Simulation summary

r2SCAN+rVV10 run on CsSiF5 (C2) finished: magnetic moment per atom = 0.00 μB per atom
r2SCAN run on Ca3YS4 (Pmmm), (102) surface finished: surface energy per unit area = 0.57 J/m2
r2SCAN+rVV10 run on SrGa2Se4 (011) (Cccm) finished: ionization potential = 6.28 eV
r2SCAN run on NdMg2P2 (P-3m1) (remark: 4f moments left out) finished: magnetic moment per atom = 0.00 μB per atom
a hybrid's calculation of manganese's light (HSE06 ΔSCF on r2SCAN+U's structure, scaled to measurement) run on ordered Mg0.75Zn0.25O (I4/mmm) finished: Eem(Mn²⁺) = 1.64 eV
r2SCAN run on Ca8Ti7TcO24 (011) (P-1) finished: surface energy per unit area = 1.29 J/m2
r2SCAN run on Hf2ZrW2C5 (R-3m) finished: magnetic moment per atom = 0.00 μB per atom
r2SCAN run on La4Si4O13 (10-2) (Pc) finished: surface energy per unit area = 0.91 J/m2
r2SCAN run on YIrAl (112) (Pnma) finished: surface energy per unit area = 1.49 J/m2
r2SCAN run on BaPbS4 (C2) finished: magnetic moment per atom = 0.00 μB per atom
r2SCAN run on Nb9O (110) (Im-3m) finished: electron work function = 4.35 eV
r2SCAN+rVV10 run on RbAsS6 (P21/m) finished: average volume per atom = 27.5 Å³ per atom
r2SCAN run on V2W2O11 (Amm2) finished: bulk modulus B0 = 41 GPa
r2SCAN+rVV10 run on In2Te2S (Imm2) finished: magnetic moment per atom = 0.00 μB per atom
r2SCAN+rVV10 run on KLa2AgTe4 (P21/c) finished: magnetic moment per atom = 0.00 μB per atom
r2SCAN run on K3PO4 (P213) finished: average volume per atom = 16.4 Å³ per atom
r2SCAN run on PrB4 (P4/mbm) finished: G = 160 GPa, elastic modulus (E) = 370 GPa
r2SCAN run on Co4Ge5 (P-4c2) finished: crystal density = 8.05 g/cm^3, E_hull (compound itself excluded from the hull) = 73 meV atom⁻¹, cohesive energy (E_coh) = 4.28 eV/atom, N(EF) = 0.06 per eV per atom
r2SCAN+rVV10 run on Ac2OsN3 (Immm) finished: magnetic moment per atom = 0.00 μB per atom
r2SCAN run on Li3TaO4 (Pnma) finished: average volume per atom = 11.6 Å³ per atom [experiment: Li3TaO4 (C2/c): volume = 9.43 Å³/atom (293 K, diffraction)]
r2SCAN+rVV10 run on Nb2O2F3 (C2/c) (remark: the magnetic order is undecided) finished: largest site-resolved magnetic moment = 0.21 μ_B, spontaneous magnetization = 0.00 T, energy of the lowest non-ferromagnetic order relative to the ferromagnetic state = -1 meV per magnetic atom
r2SCAN run on ordered ZrNbSi2SbSe0.5S0.5 (P4mm) finished: average volume per atom = 18.1 Å³ per atom
r2SCAN run on Hf3Tl2C2 (C2/m) finished: crystal density = 13.15 g/cm^3, cohesive energy (E_coh) = 6.15 eV/atom, N(EF) = 0.474 per eV per atom
r2SCAN, against HSE06's band edges run on CuMgHgInTe4 (I-4), H_i defect finished: donor CTL below the CB minimum = 0.29 eV, defect acceptor level above the valence band edge = 0.92 eV, deepest defect level measured from the nearest band edge = 0.29 eV, formation energy of H_i⁺ at the VBM = 0.98 eV
r2SCAN run on LiSbO2 (C2/c) finished: crystal density = 4.20 g/cm^3, E_hull (compound itself excluded from the hull) = 37 meV atom⁻¹, cohesive energy (E_coh) = 4.14 eV/atom
r2SCAN+U run on MgNiSi2O6 (110) (P21/c) finished: ionization potential = 7.18 eV
the study of adsorption in HSE06+D4 (starting from r2SCAN's structures) run on Ga4Al2O9 (100) (C2/m) (remark: at this coverage) finished: HSE06-D4 Ead of H = 1.52 eV
r2SCAN run on Nb2CoAl3 (Pmna) finished: bulk modulus B0 = 165 GPa
r2SCAN run on ordered Ge0.125Si0.875 (I-42m) finished: bulk modulus B0 = 94 GPa
r2SCAN run on ordered K0.5Na0.5LaVO4 (P21/m) finished: average volume per atom = 13.3 Å³ per atom
r2SCAN+rVV10 run on CsRbPdGe2 (P-1) finished: average volume per atom = 31.2 Å³ per atom
r2SCAN run on KCuZrSe3 (Cmcm) finished: crystal density = 4.90 g/cm^3, E_hull (compound itself excluded from the hull) = -57 meV atom⁻¹, cohesive energy (E_coh) = 4.33 eV/atom